Calculated properties

Measurements on MgCr2O4 (Fd-3m) find a = 8.333 Å (picrochromite, spinel, 299 K, X-ray diffraction). AM05 predicts that spinel MgCr2O4 has a unit-cell edge length a of 8.299 Å.
In experiments on RbClO3 (R3m), a = 6.092, c = 8.129 Å (KBrO3 type). BEEF-vdW predicts that RbClO3 (R3m, rhombohedral) has a unit-cell edge length a of 6.209 Å and a c of 8.851 Å.
As measured, Nb3Al (Pm-3n) has a = 5.183 Å. PBE0 gives A15 Nb3Al (Pm-3n, cubic) a unit-cell edge length a of 5.157 Å.
In experiments on AgGaSe2 (I-42d), a = 5.985, c = 10.9 Å (chalcopyrite, 298 K). rev-vdW-DF2 predicts that chalcopyrite AgGaSe2 has a unit-cell edge length a of 6.003 Å and a c of 11.179 Å.
Experimentally, CsYCdSe3 (Cmcm) has a = 4.239, b = 15.819, c = 11.064 Å (153 K, diffraction, on the paper's own axes). DFT-PBE gives CsYCdSe3 (Cmcm, orthorhombic) a unit-cell edge length a of 4.300 Å, a unit-cell parameter b of 16.365 Å and a c of 11.206 Å.
Experiment gives Li2ZnSnSe4 (Pc) a = 6.685, b = 7.03 Å (single crystal, 296 K, single-crystal X-ray diffraction, on the paper's own axes). r2SCAN0 gives wurtz-kesterite Li2ZnSnSe4 a unit-cell edge length a of 6.704 Å, a unit-cell parameter b of 7.043 Å, a c of 10.696 Å and an angle β between lattice vectors a and c of 128.75 degrees.
Experiment gives BaF2 (Fm-3m) a = 6.2 Å (cubic, 300 K). r2SCAN-L predicts that cubic BaF2 (Fm-3m) has a unit-cell edge length a of 6.187 Å.
When TmNi2B2C (I4/mmm) is measured, a = 3.49, c = 10.628 Å (5 K, 11B-enriched, neutron powder diffraction). DFT-r2SCAN predicts that TmNi2B2C (I4/mmm, tetragonal) has a unit-cell edge length a of 3.464 Å and a c of 10.494 Å.
r2SCAN+rVV10 gives NH4Cl (P-43m, cubic) a unit-cell edge length a of 3.798 Å.
As measured, RuGa2 (Fddd) has a = 8.19, c = 8.712 Å (orthorhombic TiSi2 type, ceramic, powder XRD, on the paper's own axes). r2SCAN0 predicts that RuGa2 (Fddd, orthorhombic) has a unit-cell edge length a of 4.690 Å, a unit-cell parameter b of 8.113 Å and a c of 8.633 Å.
Measurements on ZnBr2 (I41/acd) find a = 11.434, c = 21.8 Å. rVV10 gives ZnBr2 (I41/acd, tetragonal) a unit-cell edge length a of 11.230 Å and a c of 22.185 Å.
When Cs3Bi2Br9 (P-3m1) is measured, a = 7.969, c = 9.858 Å (trigonal (I), 300 K, powder XRD). DFT-PBEsol gives vacancy-ordered layered perovskite Cs3Bi2Br9 a unit-cell edge length a of 7.916 Å and a c of 9.814 Å.
In experiments on Ba2GdInTe5 (Cmc21), a = 4.501, b = 20.064, c = 14.078 Å (153 K, diffraction, on the paper's own axes). BLYP predicts that Ba2GdInTe5 (Cmc21) has a unit-cell edge length a of 4.686 Å, a unit-cell parameter b of 21.254 Å and a c of 14.734 Å.
In the lab, Li2ZrO3 (C2/c) shows a = 5.427, b = 9.031, c = 5.423 Å (powder X-ray diffraction, on the paper's own axes). DFT-HSE06 predicts that monoclinic Li2ZrO3 has a unit-cell edge length a of 5.403 Å, a unit-cell parameter b of 8.990 Å, a c of 5.410 Å and an angle β between lattice vectors a and c of 112.73 degrees.
In the lab, HoIr (Pm-3m) shows a = 3.383 Å (CsCl type). HSE06+D3 predicts that HoIr (Pm-3m, cubic) has a unit-cell edge length a of 3.332 Å.
Measurements on RbSn2Br5 (I4/mcm) find a = 8.433, c = 14.735 Å (tetragonal, (NH4)Pb2Br5 type, 295 K, neutron powder diffraction). r2SCANh gives RbSn2Br5 (I4/mcm, tetragonal) a unit-cell edge length a of 8.480 Å and a c of 15.018 Å.